First-principles data

DFT (r2SCAN) predicts that NbPtSi (Pnma) has an average volume per atom of 15.2 Å3/atom. Measurements on it find a volume of 15.00 Å³/atom (diffraction).
DFT (r2SCAN) predicts that BaCdBi2 (I4/mmm) has an average volume per atom of 34.4 Å3/atom.
Meep, on r²SCAN with the gap of HSE06 predicts that AgO6V2 (P-1) has a wire-grid polarisation extinction ratio for 248 nm light of 42.0 dB and a WGP transmittance at 248 nm of 43 %.
r²SCAN+rVV10 gives a (0001) slab of Br2SSc2 (R-3m) a surface formation energy of 0.13 J/m².
DFT (r2SCAN) predicts that AlCuSSe (I212121) has a computed energy gap of 1.83 eV.
DFT (r2SCAN) gives PdTe5 (P2/m) a width of the photon-energy interval showing hyperbolic behaviour of 0.22 eV, a metric chroma (C*) of 2, a L* of 90, a red–green coordinate a* of 1, a b* of 1 and a minimum ħω_p over polarizations of 2.24 eV.
r²SCAN+rVV10 gives a (10-14) slab of NaSbTe2 (R-3m) a surface formation energy of 0.32 J/m².
hybrid DFT (HSE06) predicts that Ca2S5Sb2 (P21/c) has a computed minimum direct band gap of 2.14 eV.
Boltzmann equation in the hybrid HSE06 predicts that AuLaO3 (Pbcm) has a ratio of coherences' conductivity κ_C to total lattice thermal conductivity at 300 K (Boltzmann equation, HSE06) of 3.59 %, a κ_L anisotropy (max/min) at 300 K from the HSE06 phonon BTE of 1.87, a lattice thermal conductivity along the least conductive direction at 300 K (BTE, HSE06) of 5.49 W/(m·K), an average phonon linewidth as a percentage of frequency at 300 K from a BTE calculation at the HSE06 level of 2.00 % and a directionally averaged HSE06 κ_L at 300 K of 7.19 W/(m·K).
DFT (r2SCAN) gives the (10-16) surface of Sc4SbS3 (P63/mmc) a vacuum work function of 3.56 eV.
DFT (r2SCAN) gives YSn2 (Cmcm) a magnetization M of 0.00 μB/atom.
DFT (r2SCAN) predicts that CaCu6Ge2 (R-3m) has a magnetization M of 0.00 μB/atom.
r²SCAN+rVV10 gives NbO3Sr (Pnma) a reflectance contrast between polarisations at 633 nm of 5 points.
DFT (r2SCAN) gives a (12-31) slab of Rh12Sn7Sr2 (P-6) a surface formation energy of 1.36 J/m².
DFT (r2SCAN) predicts that NaS3Sc2 (P63/mmc) has a modulus of rigidity (G) of 39 GPa and an elastic modulus (E) of 98 GPa.
r²SCAN, with independent particles gives Be2HoNi3 (P6/mmm) a k_film(248 nm) of 2.17 and a film n at 248 nm of 1.35.
AMSET without the carriers' screening of phonons (r²SCAN's bands fitted to HSE06's, with spin-orbit coupling) gives CsNO3 (Pmmn) a Fröhlich scattering fraction for holes in the impurity-free crystal at 600 K of 98 %, a ratio of the maximum p-type power factor along the best axis to the worst-axis power factor at the same carrier concentration (AMSET, 600 K) of 33.8, a doping-optimised p-type AMSET power factor along the most favourable axis at 600 K of 0.8 μW/(cm K²), an AMSET electrical conductivity at 600 K for a hole concentration of 10¹⁹ cm⁻³ of 0.00 S/cm and a μ_h (p = 10¹⁹ cm⁻³, 600 K, AMSET) of 0.0 cm²/(V s).
DFT (r2SCAN) gives orthorhombic CoMnSi (Pnma) a magnetization M of 1.32 μB/atom.
DFT (r2SCAN) predicts that MgZn2-type BaMg2 has a crystallographic density D_x of 3.03 g cm⁻³, a formation energy ΔE_cp relative to the most competing phases of -25 meV/atom, a cohesion energy of 1.92 eV/atom and a density of states at the Fermi energy of 0.83 per eV per atom.
r²SCAN+rVV10 gives a (100) slab of O8SnTi3 (Cmmm) an IP of 7.69 eV.
DFT (r2SCAN) gives a (100) slab of Ga2Ir2Y (P4/nmm) a vacuum work function of 4.23 eV.
hybrid DFT (HSE06) predicts that S2Ti (P-3m1) has a computed minimum direct band gap of 1.19 eV.
r²SCAN, from the Fermi surface predicts that AlGe (P63/mmc) has a mean intraband plasma frequency of 6.90 eV.
DFT (r2SCAN) predicts that Ba5LaO6 (C2/m) has a computed energy gap of 0.00 eV.
DFT (r2SCAN) predicts that La2Ag5Cd5 (Pmmm) has a formation energy per atom of -0.27 eV/atom.
DFT (r2SCAN) gives a (211) slab of BSiTa4 (P4/mcc) a vacuum work function of 4.40 eV.
DFT (r2SCAN) gives a (100) slab of BiCaCl6K (P21) (remark: perhaps lowered by a distortion) a surface formation energy of 0.20 J/m².
DFT (r2SCAN) gives Co4Fe (I4/m) a maximum local magnetic moment of 3.00 μB, a saturation magnetization of 2.21 T, an absolute value of the spin polarization at E_F of 64 % and an energy by which FM order is favored over the best competing order of 197 meV per magnetic atom. Experimentally, Fe0.2Co0.8 (alloy) has a saturation moment per atom of 1.95 μB.
r²SCAN, for the best-conducting or the mean polarisation gives Cu2Ga7Rh (P4/mnc) (remark: above a zero of ε1 at 1.90 eV that is too damped to count) a lowest plasmon energy for the electric field along the most conductive direction or averaged over directions of 14.83 eV.
hybrid DFT (HSE06) gives In4O9Sc2 (P-3c1) (carriers: electrons) a smallest HSE06 direct gap between the first and second conduction bands near the band edge (up to 5 eV) of 0.84 eV.
DFT (r2SCAN) predicts that CaLaNi2 (Amm2) has a mean imaginary relative permittivity ε″ due to interband transitions in the 800–2500 nm range of 31.9, a mean absorption cross section per unit volume of a small sphere in water at wavelengths from 700 to 1350 nm of 5.8 μm² per μm³ and a mean absorption cross section per unit volume of a small sphere in water at wavelengths from 400 to 700 nm of 16.4 μm² per μm³.
r²SCAN+rVV10 predicts that a (100) slab of GaSr2 (Pnma) has a vacuum work function of 2.40 eV.